Calculated properties

When cubic pyrochlore calcium pyrotantalate (uniaxial [111] strain of -1.6%) is calculated with hybrid DFT (HSE06), the a is 10.41 Å, the density is 6.527 g cm⁻³, the average nearest-neighbor distance ⟨dNN⟩ is 2.042 Å, the minimum first-shell coordination distance d_min of Ta is 1.956 Å, the maximum distance from Ta to its first-shell neighbors is 1.977 Å and the average transverse strain is 0.347 %. When unstrained Ca2Ta2O7 (pyrochlore, Fd-3m) is measured, a = 10.42 Å.

When CGaTaZr (#164) (P-3m1 ordered phase, 0% dissimilar pairs) is calculated with DFT (r2SCAN), the a is 3.224 Å, the c is 13.79 Å, the density is 9.471 g cm⁻³ and the average nearest-neighbor distance ⟨dNN⟩ is 2.387 Å.

We ran rev-vdW-DF2 on SSb2SeTe (#12) ((100) in-plane biaxial strain of -1%) and found that its a is 19.75 Å, its length of lattice vector b is 4.050 Å, its c is 7.011 Å, its density is 5.740 g cm⁻³, its average nearest-neighbor distance ⟨dNN⟩ is 2.850 Å and its minimum first-shell coordination distance d_min of Te is 2.968 Å.

When Mn5FeC2 (Pmn21) (at 2 GPa) is calculated with DFT (r2SCAN), the a is 6.566 Å, the length of lattice vector b is 4.902 Å, the c is 4.394 Å, the density is 8.326 g cm⁻³, the average nearest-neighbor distance ⟨dNN⟩ is 1.954 Å and the minimum first-shell coordination distance d_min of C is 1.929 Å.

We ran DFT (r2SCAN) on Cu6Ge (#166) and found that its a is 4.076 Å, its c is 17.51 Å, its density is 8.975 g cm⁻³ and its average nearest-neighbor distance ⟨dNN⟩ is 2.468 Å.

When Cl4F2SnTl2 (#12) is calculated with r2SCAN+rVV10, the a is 9.013 Å, the length of lattice vector b is 9.850 Å, the c is 6.640 Å, the density is 5.401 g cm⁻³, the average nearest-neighbor distance ⟨dNN⟩ is 2.395 Å and the lattice parameter β (conventional cell) is 132.5 °.

We ran DFT (r2SCAN) on PtPdGeSi (Pm) (-2% uniaxial strain along [001]) and found that its a is 5.753 Å, its length of lattice vector b is 3.607 Å, its c is 5.992 Å, its density is 10.74 g cm⁻³, its average nearest-neighbor distance ⟨dNN⟩ is 2.458 Å and its minimum first-shell coordination distance d_min of Pt is 2.398 Å.

When Nb2MoO8 (Cmm2) (-1.2% uniaxial strain along [010]) is calculated with hybrid DFT (HSE06), the a is 3.776 Å, the length of lattice vector b is 20.24 Å, the c is 3.965 Å, the density is 4.491 g cm⁻³ and the average transverse strain is 0.375 %.

When barium vanadium sulfide (#221) is calculated with DFT (PBEsol), the a is 4.671 Å, the density is 4.633 g cm⁻³, the average nearest-neighbor distance ⟨dNN⟩ is 2.529 Å, the minimum first-shell coordination distance d_min of V is 2.336 Å and the maximum distance from V to its first-shell neighbors is 2.336 Å. When BaVS3 (hexagonal, P63/mmc) is measured, the density is 4.28 g/cm³ (X-ray diffraction).

When ordered Cs0.5Rb0.5LaO2 (#187) (uniaxial [1-100] strain of -1%) is calculated with hybrid DFT (HSE06), the a is 3.716 Å, the c is 13.48 Å, the density is 5.728 g cm⁻³, the average nearest-neighbor distance ⟨dNN⟩ is 2.599 Å, the minimum first-shell coordination distance d_min of O is 2.447 Å and the maximum distance from O to its first-shell neighbors is 2.464 Å.

When L12 FePt3 (#221) (uniaxial [111] strain of +1.6%) is calculated with DFT (r2SCAN) (remark: not the ground state), the a is 3.900 Å, the density is 17.96 g cm⁻³, the average nearest-neighbor distance ⟨dNN⟩ is 2.739 Å, the minimum first-shell coordination distance d_min of Pt is 2.739 Å, the maximum distance from Pt to its first-shell neighbors is 2.776 Å and the average transverse strain is -0.461 %. As measured, unstrained FePt3 (cP4, Pm-3m) has a = 3.9 Å. As measured, unstrained FePt3 (isoferroplatinum, Pm-3m) has a density of 18.42 g/cm³ (calculated from X-ray cell).

We ran DFT (r2SCAN) on BaN2Zr (#166) ((10-10) in-plane biaxial strain of -0.8%) and found that its a is 3.421 Å, its c is 18.76 Å, its density is 6.766 g cm⁻³, its average nearest-neighbor distance ⟨dNN⟩ is 2.405 Å, its minimum first-shell coordination distance d_min of N is 2.280 Å and its maximum distance from N to its first-shell neighbors is 2.298 Å.

When tetragonal barium tungstate is calculated with hybrid DFT (HSE06), the a is 5.660 Å, the c is 12.72 Å, the density is 6.280 g cm⁻³, the average nearest-neighbor distance ⟨dNN⟩ is 1.945 Å, the minimum first-shell coordination distance d_min of O is 1.783 Å and the maximum distance from O to its first-shell neighbors is 1.783 Å. Experimentally, it has a = 5.6, c = 12.639 Å (H0_4 type, tetragonal, X-ray diffraction) and a density of 6.35 g/cm³ (tetragonal).

When 1T'-tantalum ditelluride (#12) ((100) in-plane biaxial strain of -3%) is calculated with r2SCAN+D3(BJ), the a is 15.10 Å, the length of lattice vector b is 3.552 Å, the c is 9.159 Å, the density is 9.397 g cm⁻³, the average nearest-neighbor distance ⟨dNN⟩ is 2.729 Å and the minimum first-shell coordination distance d_min of Ta is 2.659 Å. In the lab, TaTe2 (C2/m) shows a = 14.76, b = 3.63, c = 9.32 Å (X-ray diffraction at room temperature, on the paper's own axes). In the lab, unstrained TaTe2 (C2/m) shows a density of 9.4 g/cm³.

We ran HSE06+D3 on HfSnS4 (C2/m) (-1.5% biaxial strain in the (100) plane) and found that its a is 13.66 Å, its length of lattice vector b is 3.568 Å, its c is 6.255 Å, its density is 5.166 g cm⁻³, its average nearest-neighbor distance ⟨dNN⟩ is 2.522 Å and its minimum first-shell coordination distance d_min of Sn is 2.525 Å.

When double perovskite Ba2DyO6Sb is calculated with DFT (PBEsol), the a is 8.415 Å, the density is 7.301 g cm⁻³ and the average nearest-neighbor distance ⟨dNN⟩ is 2.216 Å. Experiment gives it a = 8.425 Å (neutron powder diffraction) and a density of 7.259 g/cm³ (cubic).